Calculated properties

PBEsol gives tetragonal ordered InP0.5As0.5 (space group P-4m2) an a-axis length of 4.232 Å, a cell parameter along the c axis of 5.980 Å, a ρ_calc of 5.203 g/cc and a mean nearest-neighbor separation of 2.577 Å.
PBEsol predicts that TaMoN2 (space group Imm2) (-2.4% uniaxial strain along [010]) has an a-axis length of 2.918 Å, a b-axis length of 11.19 Å, a cell parameter along the c axis of 4.951 Å, a ρ_calc of 12.53 g/cc, a mean nearest-neighbor separation of 2.167 Å and a shortest bond length from Ta to its first coordination sphere of 2.161 Å.
PBEsol predicts that α-germanium(II) telluride has an a-axis length of 4.163 Å, a cell parameter along the c axis of 10.47 Å, a ρ_calc of 6.351 g/cc, a mean nearest-neighbor separation of 2.833 Å, a shortest bond length from Ge to its first coordination sphere of 2.833 Å and a maximum distance from Ge to its first-shell neighbors of 3.120 Å. In the lab, it shows a = 4.17, c = 10.71 Å (rhombohedral) and a density of 6.19 g/cm³ (298 K).
PBEsol gives monoclinic ordered Mg0.25Cd0.5Zn0.25S (space group Cm) an a-axis length of 14.84 Å, a b-axis length of 4.005 Å, a cell parameter along the c axis of 6.953 Å, a ρ_calc of 4.027 g/cc, a mean nearest-neighbor separation of 2.406 Å and a ∠(a, c) of the conventional cell of 117.9 degrees.
rev-vdW-DF2 gives NiTiCl6 (space group R3) (+3% biaxial strain in the (0001) plane) an a-axis length of 6.160 Å, a cell parameter along the c axis of 16.90 Å, a ρ_calc of 2.864 g/cc, a mean nearest-neighbor separation of 2.365 Å, a shortest bond length from Ti to its first coordination sphere of 2.360 Å and a maximum distance from Ti to its first-shell neighbors of 2.362 Å.
PBEsol gives rhombohedral C3Ge4Si3 (space group R3m) (pressure: 1.5 GPa) an a-axis length of 3.499 Å, a cell parameter along the c axis of 44.02 Å, a ρ_calc of 4.385 g/cc, a mean nearest-neighbor separation of 2.061 Å, a shortest bond length from Ge to its first coordination sphere of 1.940 Å and a maximum distance from Ge to its first-shell neighbors of 2.371 Å.
PBEsol predicts that monoclinic AlInN3Sc (space group Cm) has an a-axis length of 17.78 Å, a b-axis length of 3.373 Å, a cell parameter along the c axis of 5.280 Å, a ρ_calc of 4.797 g/cc, a mean nearest-neighbor separation of 2.000 Å and a ∠(a, c) of the conventional cell of 90.19 degrees.
PBEsol gives tetragonal ordered AlP0.5As0.5 (space group P-4m2) an a-axis length of 3.944 Å, a cell parameter along the c axis of 5.580 Å, a ρ_calc of 3.058 g/cc and a mean nearest-neighbor separation of 2.402 Å.
r2SCAN predicts that Si7C (space group C2/m) (+1.5% biaxial strain in the (001) plane) has an a-axis length of 24.38 Å, a b-axis length of 3.701 Å, a cell parameter along the c axis of 6.322 Å, a ρ_calc of 2.439 g/cc, a mean nearest-neighbor separation of 2.157 Å and a shortest bond length from C to its first coordination sphere of 1.969 Å.
PBEsol predicts that ThNi5 (space group P6/mmm) (-0.75% biaxial strain in the (0001) plane) has an a-axis length of 4.834 Å, a cell parameter along the c axis of 3.957 Å, a ρ_calc of 10.90 g/cc, a mean nearest-neighbor separation of 2.481 Å, a shortest bond length from Th to its first coordination sphere of 2.791 Å and a maximum distance from Th to its first-shell neighbors of 3.123 Å. Experimentally, unstrained ThNi5 (CaCu5 type, P6/mmm) has a = 4.921 Å (X-ray diffraction).
PBEsol predicts that Te2P2O9 (space group Cc) has an a-axis length of 5.378 Å, a b-axis length of 13.66 Å, a cell parameter along the c axis of 9.619 Å, a ρ_calc of 4.455 g/cc, a mean nearest-neighbor separation of 1.640 Å and a ∠(a, c) of the conventional cell of 103.4 degrees. Experimentally, Te2P2O9 (Cc) has a = 5.382, b = 13.699, c = 9.587 Å (single crystal, 298 K, single-crystal X-ray diffraction, on the paper's own axes).
r2SCAN predicts that HfZrTiN3 (space group Imm2) has an a-axis length of 3.160 Å, a b-axis length of 4.466 Å, a cell parameter along the c axis of 9.473 Å, a ρ_calc of 8.933 g/cc, a mean nearest-neighbor separation of 2.205 Å and a shortest bond length from Zr to its first coordination sphere of 2.233 Å.